DFT results

Cs2GeF6 (space group Fm-3m), (110) surface, 9.7 Å film; PBE0@PBE; electron affinity 1.45 eV
monoclinic ordered Sn₀.₅Si₀.₅O₂ (100) surface (space group C2, No. 5), 10.0 Å thin film; DFT-PBE; electron affinity 6.90 eV
AuAlSe2 (space group Pmn21), sheet, 2 layers; PBE+D3; electron affinity 4.29 eV
Hf₄Zr₂Se₇S₅, nanosheet; DFT (r2SCAN); electron affinity 5.11 eV
ScIn3Te4 (space group I-42m), (100) surface, 4.1 Å film; DFT-PBE; electron affinity 4.29 eV
chalcopyrite zinc germanium arsenide (110) surface, 6.1 Å thin film; DFT-PBEsol; electron affinity 4.93 eV; vs lab value: ZnGeAs2 (chalcopyrite, I-42d): electron affinity = 4.2 eV
SiSn (space group F-43m), (110) surface, 6.4 Å film, hydrogen-capped; DFT-PBE; electron affinity 3.36 eV
InSe (space group R3m), sheet, 1 layer; DFT (LDA); electron affinity 4.47 eV; vs lab value: InSe (layered, R3m): electron affinity = 4.45 eV (few layers)
tetragonal ordered Cs₀.₅Rb₀.₅Cl (110) surface (space group P4/mmm, No. 123), 13.5 Å thin film; DFT (r2SCAN); electron affinity 0.72 eV
K2PtSi2 (space group P-3m1), (11-20) surface, 11.5 Å film; hybrid DFT (HSE06); electron affinity 3.33 eV
rhombohedral GeSb₂Se₄ (space group R3m, No. 160), nanosheet, layer count 1; DFT (LDA) (remark: doubtful); electron affinity 4.94 eV
Al3GaTe2Se2, sheet; DFT (r2SCAN) (remark: doubtful); electron affinity 3.51 eV